Simulation summary

| Compound | Symmetry | Functional | Result | experiment |
|---|---|---|---|---|
| Mg4Ag2Ga3 | C2/m | r2SCAN | ħω_p 6.23 eV; root-mean-square Fermi velocity 9.61 ×10⁵ m/s; bulk resistivity × electron mean free path 13.0 ×10⁻¹⁶ Ω m²; minimum plasma frequency 5.62 eV; largest principal plasma frequency 6.55 eV; ρ0λ along the best axis 12.0 ×10⁻¹⁶ Ω m² | - |
| Ba3GeO | Pnma | r²SCAN+rVV10 | O quadrupolar coupling constant CQ (absolute value) 0.136 MHz; highest O NQR frequency 0.036 MHz | - |
| CaAuBi | R3m, No. 160 | r²SCAN+rVV10 | volume 27.0 Å3/atom | CaAuBi (F-43m): volume = 26.80 Å³/atom (diffraction) |
| KTlAgBr5 | C2/c | r²SCAN+rVV10 | K-site Vzz 1.23 ×10²¹ V/m²; (Vxx − Vyy)/Vzz at the K site 0.45; K quadrupolar coupling constant CQ (absolute value) 1.80 MHz; highest K NQR frequency 0.927 MHz; Tl-site Vzz 5.53 ×10²¹ V/m²; (Vxx − Vyy)/Vzz at the Tl site 0.74 | - |
| CuGa₂Te₃I | Cm, No. 8 | r²SCAN+rVV10 | normalized first moment of the occupied Te 5s projected density of states about the VBM -11.61 eV; 5p orbital population per Te atom (occupied states) 4.3; normalized first moment of the occupied Te 5p projected density of states about the VBM -3.15 eV; 5p orbital population per I atom (occupied states) 5.2; normalized first moment of the occupied I 5p projected density of states about the VBM -3.26 eV | - |
| CsNa₂AuO₂ | Pnnm, No. 58 | r2SCAN | average electron effective mass 0.61 mₑ | - |
| Fe₂GeO₄ | I4₁/a, No. 88 | HSE06 | max. abs. magnetic moment per Fe atom (within atomic spheres) 3.48 Bohr magnetons | Fe2GeO4 (Fd-3m): ordered moment = 3 μB (for Fe, give or take 0.1, in a non-coplanar order with six propagation vectors, by neutron diffraction, on a single crystal) |
| ScPaBr6 | C2/m | r²SCAN+rVV10 | formation enthalpy -1.73 eV/atom | - |
| Nb₄Pd₄Pt₃ | C2/m, No. 12 | r2SCAN | mean Nb Bader volume 13.5 Å3; mean Pd Bader volume 15.8 Å3; mean Pt Bader volume 19.0 Å3 | - |
| Ca₂Ni₂Ge₂N | C2/m, No. 12 | r2SCAN | Ca-site Vzz -1.53 ×10²¹ V/m²; (Vxx − Vyy)/Vzz at the Ca site 0.90; Ca quadrupolar coupling constant CQ (absolute value) 1.51 MHz; highest Ca NQR frequency 0.295 MHz; Ni-site Vzz -1.05 ×10²¹ V/m²; (Vxx − Vyy)/Vzz at the Ni site 0.97 | - |
| pyrite-type OsSe₂ | - | r2SCAN | minimum osmium–selenium bond distance d_min 2.48 Å | - |
| Y₈Si₃SeS₄ | R3̄m, No. 166 | r2SCAN | CIE L* 64; CIELAB red-green coordinate a* 1; b* coordinate in CIELAB colour space 3; C* 3 | - |
| CaZr₄Pd₅ | P4/mmm, No. 123 | r2SCAN | single-crystal elastic constant C11 137 GPa; single-crystal elastic constant C12 87.5 GPa; single-crystal elastic constant C13 90.1 GPa; single-crystal elastic constant C33 157 GPa; single-crystal elastic constant C44 26.4 GPa; single-crystal elastic constant C66 42.4 GPa | - |
| gillespite-type BaCrSi₄O₁₀ | - | HSE06 | max. abs. magnetic moment per Cr atom (within atomic spheres) 3.03 Bohr magnetons | - |
| C₉H₉Br₃ | P1̄, No. 2 | r²SCAN+rVV10 | minimum carbon–hydrogen bond distance d_min 1.09 Å; nearest-neighbour spacing d(C–C) 1.40 Å; minimum carbon–bromine bond distance d_min 1.91 Å | - |
| YAg₄Au | F4̄3m, No. 216 | r2SCAN | B0 102 GPa | - |